Crystal & Space group & Case & Functional & Remark & Result & measured \\
\hline
orthorhombic SrCrMnO₄ & Pmmn & - & PBE+U & - & largest spin moment on one atom 3.850 μB & - \\
monoclinic Ni₃PdGe₄ & Pm & - & PBEsol & - & shortest distance from Ge to its first shell of neighbours 2.300 Å; longest distance from Ge to its first shell of neighbours 2.812 Å & - \\
tetragonal BaSrMo₂O₆ & P4/mmm & +2% biaxial strain in the (110) plane, other dimensions held & PBEsol & - & mean in-plane stress, positive in tension 8.290 GPa & - \\
hexagonal AgBGe & P6₃/mmc & - & PBEsol & - & volume 14.7 Å³ per atom & - \\
rhombohedral CuAl₃ & R3̄m & +1.5% biaxial strain in the (11-20) plane & PET-OMat-S (machine-learned potential) & - & volume 15.2 Å³ per atom & - \\
SnSi2 & I-4m2 & +0.8% biaxial strain in the (110) plane & r2SCAN & - & energy relative to the unstrained cell 1.264 meV/atom; mean in-plane stress, positive in tension 1.023 GPa & - \\
rhombohedral ScGaO₃ & R3c & -3% uniaxial strain along [0001] & PBEsol & - & mean electron mass 0.51 electron masses & - \\
B2 sodium chloride & - & - & PET-OMat-S+D3(BJ) (machine-learned potential) & - & volume 20.2 Å³ per atom & NaCl (Fm-3m): volume = 22.19 Å³/atom (diffraction) \\
L12 Ni₃Fe & Pm3̄m & - & r2SCAN & - & volume 10.8 Å³ per atom & volume = 11.14 Å³/atom (diffraction) \\
orthorhombic Fe₄PtPdNi₂ & Pmm2 & -4.5% biaxial strain in the (100) plane, other dimensions held & PET-OMat-S (machine-learned potential) & - & energy relative to the unstrained cell 14.35 meV/atom; mean in-plane stress, positive in tension -6.692 GPa & - \\
rhombohedral ordered Cd₀.₅Zn₀.₅O & R3m & - & revTPSS & - & computed band gap 0.00 eV & - \\
rhombohedral ordered Si₀.₅Ge₀.₂₅Sn₀.₂₅ & R3m & +3% biaxial strain in the (10-10) plane & GFN1-xTB (tight binding) & - & volume 25.5 Å³ per atom & - \\
BiCl3 & - & sheet, -0.8% uniaxial strain in its plane, at right angles to a shortest lattice vector & HSE06 & - & ionization potential 8.54 eV & - \\
rock-salt ZnS & Fm-3m & - & MACE-MPA-0 (machine-learned potential) & - & longitudinal speed of sound in a polycrystal 5.461 km/s; transverse speed of sound in a polycrystal 3.072 km/s; elastic Debye temperature 399.7 K & ZnS (F-43m): longitudinal speed of sound = 5.4 km/s (from the elastic moduli and density), transverse speed of sound = 2.776 km/s (295 K, Voigt-Reuss-Hill average of measured elastic constants); ZnS (sphalerite, F-43m): Debye temperature = 341 K (0 K) \\
orthorhombic Ta₂O₅ (tantala) & Cmmm & - & r2SCAN & - & lowest optical phonon at the zone centre (negative if imaginary) -34.35 cm⁻¹ & - \\
Au (gold) & - & - & r2SCAN & - & volume 17.6 Å³ per atom & volume = 16.96 Å³/atom (diffraction) \\
YGe2NbO8 & I-4 & - & PBEsol & doubtful & hole mass (harmonic mean over directions) 1.569 m_e & - \\
GeSi3 & P-4m2 & - & MS2 & - & volume 20.7 Å³ per atom & - \\
wurtzite GaAs & P63mc & - & LAK & - & energy relative to the zinc blende structure 13.71 meV/atom & - \\
trigonal HfW₂CN₂ & P3m1 & at 6 GPa & r2SCAN & - & lattice constant a 3.048 Å; lattice constant c 7.906 Å; density 15.30 g/cm³; mean distance to the nearest neighbour 2.160 Å; shortest distance from Hf to its first shell of neighbours 2.203 Å; longest distance from Hf to its first shell of neighbours 2.225 Å & - \\
YNbO4 & Cmmm & at 5 GPa & LDA & - & computed smallest direct gap 2.370 eV & YNbO4 (C2/c) at ambient pressure: band gap = 4.4 eV (transmittance) \\
rhombohedral Ga₂ScInO₆ & R3 & - & PET-OMat-S (machine-learned potential) & - & volume 11.3 Å³ per atom & - \\
AuO2 & Cmcm & - & MACE-MPA-0 (machine-learned potential) & doubtful: it includes the strain energy of another functional's geometry & energy of formation 0.14 eV per atom & - \\
HfZrN2 & P4/mmm & - & r2SCAN & doubtful: it includes the strain energy of another functional's geometry & energy of formation -1.99 eV per atom & - \\